Simulation summary

Within SevenNet-0 (machine-learned potential), In5BN5Sb (Cm) (remark: doubtful: the cells may differ in a second way, such as a distortion that only some of them made, so their differences needn't come from the stated change) is found to have a volume of 16.9 Å³/atom.
Within mBEEF, platinum disulphide (#58) is found to have a volume of 17.7 Å³/atom. As measured, PtS2 (P-3m1) has a volume of 18.26 Å³/atom (diffraction).
selenium monosulfide (#1) was studied in rev-vdW-DF2 (remark: doubtful: it relaxed to a cell whose proportions differ from the given one's by over 8%), where its volume equals 24.2 Å³/atom.
Within r²SCAN, SiSe2 (I-42d) (at 6 GPa) is found to have a volume of 22.2 Å³/atom. Experiment gives SiSe2 (Ibam) at ambient pressure a volume of 28.28 Å³/atom (diffraction).
Within HSE, Rh3ReAs4 (Pm) (-2% biaxial strain in the (001) plane) is found to have a volume of 15.0 Å³/atom.
PtCuAl2 (Cmme) was studied in GGA-PBEsol, where its volume equals 13.7 Å³/atom.
Within SevenNet-0+D3(BJ) (machine-learned potential), Zr2TiVS8 (P-3m1) (at 4 GPa) is found to have a volume of 18.0 Å³/atom.
tungsten(IV) sulfide (#187) was studied in GFN1-xTB (tight binding) (remark: doubtful: it relaxed to a cell whose proportions differ from the given one's by over 8%), where its volume equals 17.5 Å³/atom. Experimentally, WS2 (R3m) has a volume of 17.74 Å³/atom (diffraction).
Within r²SCAN, NbIrNiAl (#131) is found to have a volume of 14.3 Å³/atom.
Ni3In2Se2 (#166) was studied in PET-OMAD-S (machine-learned potential), where its volume equals 16.6 Å³/atom.
IrNi4 (#139) was studied in r2SCAN+rVV10 (remark: doubtful), where its volume equals 11.4 Å³/atom.
BaGaSiF (#129) was studied in PET-MAD-S 1.6 (machine-learned potential), where its volume equals 21.9 Å³/atom.
Within EAM (force field), Fe3Co (#71) is found to have a volume of 11.5 Å³/atom.
Within r²SCAN, Rb2O8IBr (I-4m2) is found to have a volume of 19.1 Å³/atom.
Within r²SCAN, ordered Cs0.5Rb0.5CdSb0.5P0.5 (#164) is found to have a volume of 35.6 Å³/atom.
HfZr3S3Se5 (Cm) was studied in r2SCAN+D3(BJ), where its volume equals 24.5 Å³/atom.
Within LDA, HgSnSeTe (#186) (under 1.5 GPa) is found to have a volume of 29.1 Å³/atom.
CaInAlSe4 (#82) ((100)-plane biaxial strain: +2%) was studied in r²SCAN, where its volume equals 30.0 Å³/atom.
WCu2Al8 (#12) was studied in GGA-PBEsol, where its volume equals 14.7 Å³/atom.
InScSe2 (C2/m) was studied in r²SCAN, where its volume equals 26.0 Å³/atom.
Mo3Co2Cu3 (P-62m) was studied in GGA-PBEsol, where its volume equals 13.0 Å³/atom.
Within r²SCAN, TaW2Ti4Nb2 (#12) is found to have a volume of 17.0 Å³/atom.
Within r²SCAN, BiTlF6 (#225) (+2.4% [001] uniaxial strain) is found to have a volume of 22.0 Å³/atom.
Within MACE-MPA-0 (machine-learned potential), Ir3RhPt2 (#156) is found to have a volume of 14.8 Å³/atom.